Calculated properties

Compound & Symmetry & System & Functional & Remark & Mean atomic volume [Å^3/atom] & measured \\
\hline
CrB-type VB & - & biaxially strained by +0.75% in the (001) plane & PBE & - & 9 & unstrained VB (Cmcm): volume 9.43 Å³/atom (diffraction) \\
cubic Eu$_3$Sb$_5$O$_{12}$ & I$\bar{4}$3m & - & PBEsol & - & 16 & volume 16.80 Å³/atom (diffraction) \\
trigonal Ga$_3$AlN$_4$ & P3m1 & - & PBE+D3 & - & 11 & - \\
Sc2In & P63/mmc & - & PET-OMAD-S (machine-learned potential) & - & 22 & - \\
Mn4SiGe3 & R3 & +3% biaxial strain in the (11-20) plane & PET-OMat-S (machine-learned potential) & - & 14 & - \\
orthorhombic CoPt$_2$Si$_6$ & Immm & - & PBEsol & - & 15 & - \\
hexagonal HfS$_2$ & P6$_3$mc & - & PBE+D3(BJ) & doubtful & 22 & - \\
Zr2Ti3N5 & C2/m & - & PBEsol & - & 10 & - \\